DFT results

At the PBEsol level, rhombohedral VZr₃C₂N₂ (No. 160) shows a mean density of states in a window of roughly ±0.2 eV centred on E_F of 0.337 states/eV per atom.
According to PET-OMAD-S (machine-learned potential), Cu6GaGe (Pmm2) has a softest optical mode frequency at q = 0 (negative if unstable) of 98.00 cm-1.
At the vdW-DF level, monoclinic Ga₃In₃P₄Sb₂ (No. 8) shows an enthalpy of formation of -0.22 eV per atom.
According to PET-OMAD-S+D3(BJ) (machine-learned potential), trigonal ordered W₀.₂₅Mo₀.₇₅S₀.₇₅Se₁.₂₅ (No. 156) (under biaxial strain of +2.4% in the (0001) plane, other dimensions fixed) has a strain energy per atom of 16.95 meV per atom and a mean in-plane stress σ_∥ (positive = tensile) of 6.045 GPa.
At the PET-MAD-S 1.6 (machine-learned potential) level, Ga3Al2Sb5 (R3m) (+3% biaxial strain in the (0001) plane) shows a mean atomic volume of 30.5 Å^3/atom.
According to LDA, orthorhombic ordered Hf₀.₅Ti₀.₅OsAs (No. 38) (-0.5% equibiaxial strain in (100)) has a lattice parameter along the a axis of 7.701 Å, a lattice constant b of 11.11 Å, a c-axis lattice parameter of 6.397 Å, a density of 13.77 g cm⁻³, a mean nearest-neighbour distance of 2.528 Å and a minimum first-shell coordination distance d_min of As of 2.454 Å.
At the PBEsol level, monoclinic Ni₄CoFe₅ (No. 12) shows a computed energy gap of 0.00 eV.
At the PBE level, monoclinic TaLaPb₂O₆ (No. 12) shows a computed energy gap of 1.87 eV.
At the PBEsol level, hexagonal ordered PdTe₀.₅Se₀.₅ (No. 187) shows a mean atomic volume of 23.3 Å^3/atom.
At the PBEsol level, trigonal ordered W₀.₂₅Mo₀.₇₅N (No. 164) shows a mean density of states in a window of roughly ±0.2 eV centred on E_F of 0.360 states/eV per atom, a shear modulus (VRH average) of 230.5 GPa, an isotropic Young's modulus in the Voigt–Reuss–Hill (VRH) scheme of 577.7 GPa, an elastic stiffness coefficient c11 of 659.0 GPa, an elastic stiffness coefficient c12 of 234.8 GPa and an elastic stiffness coefficient c13 of 231.3 GPa.
At the PBEsol level, rhombohedral ordered Cs₂Hf₀.₅Zr₀.₅I₆ (No. 166) (under biaxial strain of +2% in the (101̄0) plane, other dimensions fixed) shows a mean nearest-neighbour distance of 3.121 Å, a minimum first-shell coordination distance d_min of I of 2.831 Å and a d_max from I to its first coordination shell of 2.853 Å.
At the PBE level, orthorhombic PtRu₁₁ (No. 25) (uniaxial strain ∥ [100]: -0.75%) shows a mean atomic volume of 13.8 Å^3/atom.
At the PBEsol level, tetragonal VMnLiF₆ (No. 102) (-2.25% equibiaxial strain in (110)) shows a net magnetization of 0.78 μB/atom.
At the PET-MAD-S 1.6 (machine-learned potential) level, tetragonal VTaSc₂O₈ (No. 82) (-1.5% equibiaxial strain in (001)) shows a strain energy per atom of 6.112 meV per atom and a mean in-plane stress σ_∥ (positive = tensile) of -6.234 GPa.
At the PBEsol level, FePdCo2 (I4/mmm) (on the lattice of FePdPt2) shows a net magnetization of 1.72 μB/atom.
At the Tersoff (force field) level, cubic Si₇C (No. 215) (+0.8% equibiaxial strain in (111)) shows a mean atomic volume of 17.2 Å^3/atom.
According to PBE, monoclinic ordered Sc₀.₆In₀.₄N (No. 12) (uniaxial strain ∥ [001]: +0.5%) (remark: doubtful: the differences between the cells may be largely numerical noise or rounding) has an electron band mass of 0.52 m₀.
Measurements on HfSi (FeB type, Pnma) find a density of 10.27 g/cm³. At the r2SCAN level, orthorhombic hafnium monosilicide (No. 65) shows a density of 9.817 g cm⁻³, a mean nearest-neighbour distance of 2.702 Å, a lattice parameter along the a axis of 3.868 Å, a lattice constant b of 4.788 Å, a c-axis lattice parameter of 3.774 Å and an avg. NN distance at the Hf site (12 neighbors) of 2.943 Å.
According to PET-OMat-S (machine-learned potential), alpha-Zr (P63/mmc) (remark: without LO-TO splitting) has a highest phonon wavenumber at q = 0 (without LO–TO splitting) of 137 cm-1.
At the LAK level, trigonal Ge₂Si (No. 156) (remark: doubtful: the k-points may have missed a band edge, or a crossing of bands) shows an electron band mass of 0.32 m₀.
At the PBEsol level, hexagonal ordered ZnTe₀.₅Se₀.₅ (No. 187) (at a pressure of 3 GPa) shows a mean atomic volume of 25.7 Å^3/atom.
According to PBEsol, orthorhombic ordered Ga₀.₇₅Al₀.₂₅As₀.₂₅P₀.₅Sb₀.₂₅ (No. 38) has an enthalpy of formation of -0.31 eV per atom.
According to GFN1-xTB (tight binding), trigonal ordered GaP₀.₅As₀.₅ (No. 156) (-2% equibiaxial strain in (101̄0)) has a mean atomic volume of 22.6 Å^3/atom.
At the MACE-MPA-0 (machine-learned potential) level, rhombohedral NbRuMn₂O₆ (No. 146) (remark: not the ground state) shows a softest optical mode frequency at q = 0 (negative if unstable) of 98.64 cm-1.
According to GLLB-SC, laurionite (HPbOCl) ([001], [010] shear strain component = +6.75%) (remark: doubtful) has a hole eff. mass (directional harmonic avg.) of 1.609 m₀.
At the PBE+D3(BJ) level, rock salt rubidium bromide (uniaxial strain ∥ [001]: -3%) shows an electron band mass of 0.37 m₀.
At the LDA level, cubic RuTa (No. 221) (at the lattice parameters of ZrRu) shows a mean density of states in a window of roughly ±0.2 eV centred on E_F of 1.752 states/eV per atom.
According to PBEsol, cubic TiBiO₃ (No. 221) has a mean atomic volume of 12.0 Å^3/atom.
In the lab, LaSe (Fm-3m) shows a Debye temperature of 231 K (calorimetric, low-temperature specific heat). According to PBEsol, NaCl-type lanthanum monoselenide has an elastic stiffness coefficient c44 of 16.29 GPa, a Poisson's ratio (Hill) of 0.307, a longitudinal sound speed in the polycrystalline material of 4.330 km s⁻¹, a transverse acoustic velocity v_T in polycrystalline form of 2.286 km s⁻¹ and a Debye characteristic temperature from elastic data of 252.8 K.
According to PBEsol, hexagonal AlScCu₂O₄ (No. 187) has a mean atomic volume of 11.3 Å^3/atom.
At the PBE0@PBE level, monoclinic PtZrS₄ (No. 10) (-1.5% equibiaxial strain in (100)) shows a computed smallest valence-to-conduction band gap at the same k-point of 2.375 eV.
At the SevenNet-l3i5 (machine-learned potential) level, orthorhombic ordered Ge₀.₈Si₀.₂ (No. 74) shows a mean atomic volume of 23.0 Å^3/atom.